{"compound": "monoclinic SrB2S4", "space_group": "Cc, No. 9", "method": "hybrid DFT (HSE06)", "cell parameter a [Å]": 6.546, "lattice constant b [Å]": 15.33, "c-axis lattice parameter [Å]": 6.000}
{"compound": "rhombohedral Rb2LiGaF6", "space_group": "R-3m, No. 166", "system": "Cd_Ga (site 2 of 2), 1 in every 4 substituted", "method": "hybrid DFT (HSE06)", "theoretical maximum gap around the Fermi energy [eV]": 6.879, "theoretical E_gap (HOMO-LUMO) [eV]": 0.000, "net spin magnetisation per cell [μ_B]": 1, "largest atomic spin magnetic moment [μ_B]": 0.149}
{"compound": "Sc4Ru3Co", "space_group": "I4/mmm", "system": "(100) surface, 4.4 Å film", "method": "hybrid DFT (HSE06)", "electronic density of states near the Fermi level (within about 0.2 eV) [states/eV per atom]": 0.449, "spin polarization near the Fermi level [%]": -13.45, "largest atomic spin magnetic moment [μ_B]": 1.906}
{"compound": "BaSr2Ga2Si2", "space_group": "Immm", "method": "DFT-PBEsol", "remark": "without LO-TO splitting", "highest optical phonon frequency at Γ [cm⁻¹]": 290}
{"compound": "hexagonal Hf2Co3Al", "space_group": "P63/mmc, No. 194", "method": "DFT (r2SCAN)", "compression modulus [GPa]": 185}
{"compound": "C15 YbIr2", "method": "DFT (r2SCAN)", "cell parameter a [Å]": 7.471, "lab value": "a = 7.477 Å (powder X-ray diffraction)"}
{"compound": "tetragonal Nb14ZnSn", "space_group": "P4/mmm, No. 123", "method": "DFT (r2SCAN)", "electronic density of states near the Fermi level (within about 0.4 eV) [states/eV per atom]": 1.013}
{"compound": "monoclinic Mg3SeTe2", "space_group": "Cc, No. 9", "method": "DFT-PBEsol", "lowest optical phonon frequency at Γ (imaginary shown as negative) [cm⁻¹]": 39.62}
{"compound": "monoclinic Sr2Sn3O8", "space_group": "C2/m, No. 12", "system": "(110) slab, slab thickness = 11.1 Å", "method": "HISS", "conduction band minimum below the vacuum level [eV]": 2.66}
{"compound": "orthorhombic yttrium orthoferrite", "space_group": "Pnma, No. 62", "method": "MS-B86bl", "electronic density of states near the Fermi level (within about 0.4 eV) [states/eV per atom]": 0.283, "spin polarization near the Fermi level [%]": -14.45, "largest atomic spin magnetic moment [μ_B]": 2.597}
{"compound": "hexagonal Mn3Fe", "space_group": "P63/mmc, No. 194", "method": "DFT-PBEsol", "E_f [eV atom⁻¹]": -0.06}
{"compound": "Hf2ZrCoNi2Al3", "space_group": "Amm2", "method": "DFT (r2SCAN)", "mass per unit volume [g/cm3]": 8.397, "average nearest-neighbor distance [Å]": 2.550, "cell parameter a [Å]": 3.495, "lattice constant b [Å]": 11.79, "c-axis lattice parameter [Å]": 6.774, "mean interatomic distance between zirconium and its 11 nearest neighbouring atoms [Å]": 2.857}
{"compound": "Ag5Al7", "space_group": "Pm", "system": "Au substituting for Ag (site 4 of 5), 1 in 10", "method": "r2SCAN+SOC", "electronic density of states near the Fermi level (within about 0.4 eV) [states/eV per atom]": 0.301}
{"compound": "Pd5Ni2", "space_group": "I4/mmm", "system": "(100) surface, 5.4 Å film", "method": "DFT-PBEsol", "electronic density of states near the Fermi level (within about 0.2 eV) [states/eV per atom]": 1.855, "spin polarization near the Fermi level [%]": -38.91, "largest atomic spin magnetic moment [μ_B]": 0.911}
{"compound": "HfZrSe2Te2", "space_group": "P-3m1", "system": "Bi substituting for Se (next to 3 Hf), 1 in 16", "method": "DFT (LDA)", "electronic density of states near the Fermi level (within about 0.4 eV) [states/eV per atom]": 0.261}
{"compound": "In2PAs", "space_group": "P-6m2", "system": "(11-20) surface, 7.7 Å film", "method": "DFT (r2SCAN)", "E_vac − EF [eV]": 5.60}
{"compound": "tetragonal Ag2CuSnS4", "space_group": "I-4, No. 82", "system": "neutral O_i, 32-site supercell, all Δμ = 0 relative to the elemental phases", "method": "DFT-PBEsol", "ΔEf [eV]": -0.38}
{"compound": "tetragonal LaAuGa2Al4", "space_group": "P4/mmm, No. 123", "system": "Hg_Ga, 1 in every 8 substituted", "method": "hybrid DFT (HSE06)", "substitution energy E_sub [eV]": 0.11}
{"compound": "orthorhombic ZrGaAl", "space_group": "Pnma, No. 62", "system": "neutral Al_Zr, 24-site supercell, all Δμ = 0 relative to the elemental phases", "method": "DFT (r2SCAN)", "ΔEf [eV]": 3.12}
{"compound": "rhombohedral V8Ga4B3C", "space_group": "R3m, No. 160", "method": "MS-B86bl", "electronic density of states near the Fermi level (within about 0.4 eV) [states/eV per atom]": 0.480}
{"compound": "monoclinic Sr2GeS4", "space_group": "P21/m, No. 11", "system": "Pb_Sr (site 2 of 2), 1 in every 8 substituted", "method": "DFT (r2SCAN)", "substitution energy E_sub [eV]": 3.76}
{"compound": "SrMg2In6", "space_group": "Immm", "system": "(100) surface, 8.9 Å film", "method": "DFT (r2SCAN)", "average nearest-neighbor distance [Å]": 2.957, "slab thickness d between the centres of the outermost atoms [Å]": 8.033, "minimum atomic pair distance r_min [Å]": 2.824}
{"compound": "tetragonal Cs2PtF4Cl2", "space_group": "I4/mmm, No. 139", "system": "Rb_Cs, 1 in every 8 substituted", "method": "DFT (r2SCAN)", "cell parameter a [Å]": 7.009, "c-axis lattice parameter [Å]": 8.241, "avg. dopant–NN distance (12 neighbors) [Å]": 3.291, "relative change in mean atomic volume [%]": -1.299}
{"compound": "orthorhombic CaPbCu2As2F2", "space_group": "Imma, No. 74", "method": "DFT (r2SCAN)", "electronic density of states near the Fermi level (within about 0.4 eV) [states/eV per atom]": 0.371, "mixing energy relative to CaCuAsF and PbCuAsF in the P4/nmm structure [meV per atom]": -0.925}